Calculated properties

Sb₂WO₆ (#41)
functional: PBEsol
hole effective mass (harmonic mean over directions): 1.883 m₀

NaLiNb2O6 (R3)
functional: MACE-MPA-0 (machine-learned potential)
volume per atom: 12 A^3/atom

Ga₂Al₄AsPSb₄ (#156), -1.6% (0001) biaxial strain
functional: PBE
volume per atom: 27 A^3/atom

Ga₅AlP₆ (#156), (0001) plane strained biaxially by +1%, remaining dimensions unchanged
functional: PBE
calculated energy gap: 1.2 eV

Ti3Cu3Ga2B (Amm2)
functional: PET-OMat-S (machine-learned potential)
formation energy per atom: -0.2 eV per atom

Ti2W5 (Fmmm), -0.75% uniaxial strain along [001]
functional: PET-MAD-S 1.6 (machine-learned potential)
strain-induced change in total energy: 0.631 meV atom⁻¹
stress along the uniaxial loading direction (positive for tension): -1.665 GPa

PtCu3Al4 (P4/mmm)
functional: PBEsol
density of electronic states g(E) within roughly 0.2 eV on either side of the Fermi level: 0.260 states/eV per atom

Cu₂InGaTe₄ (#82), uniaxially strained by -1.5% along [001]
functional: PBEsol
avg. transverse strain ε_T: 0.570 %

NiW₃ (#225)
functional: SevenNet-0 (machine-learned potential)
remark: without LO-TO splitting
top zone-centre optical mode: 147 cm^-1

cadmium diarsenide (#98)
functional: PBEsol
remark: doubtful: the gap is so narrow that the bands may be inverted
hole effective mass (harmonic mean over directions): 0.167 m₀
lab value: hole mass = 0.346 m_e (in the basal plane, cyclotron resonance)

In₄B₄As₃Sb₅ (#25), uniaxially strained by -0.75% along [100]
functional: PBEsol
volume per atom: 23 A^3/atom

ordered Ti₀.₅Hf₀.₅Se₂ (#164)
functional: rev-vdW-DF2
formation energy per atom: -1.2 eV per atom

Hg₂MgZn₃Se₆ (#8)
functional: PBE
volume per atom: 27 A^3/atom

Ca3PbF8 (Cmmm), +1.5% biaxial strain in the (001) plane
functional: PBEsol
strain-induced change in total energy: 2.620 meV atom⁻¹
average in-plane normal stress (+ tensile, − compressive): 1.899 GPa

NbTiN₂ (#123), lattice parameters set to HfTiN₂ values
functional: r²SCAN
single-crystal elastic constant C13: 130.3 GPa
single-crystal elastic constant C33: 561.9 GPa
single-crystal elastic constant C44: 122.8 GPa
VRH Poisson's ratio: 0.266
longitudinal wave velocity of the polycrystalline aggregate: 8.495 km s⁻¹
transverse elastic wave velocity in the polycrystal: 4.799 km s⁻¹

ordered Ta₀.₅Nb₀.₅P (#187), (0001) plane strained biaxially by +2.25%, remaining dimensions unchanged
functional: PBEsol
average nearest-neighbor distance ⟨d_NN⟩: 2.554 Å
minimum first-shell coordination distance d_min of Nb: 2.554 Å
distance from niobium to the furthest atom in its first coordination sphere: 2.554 Å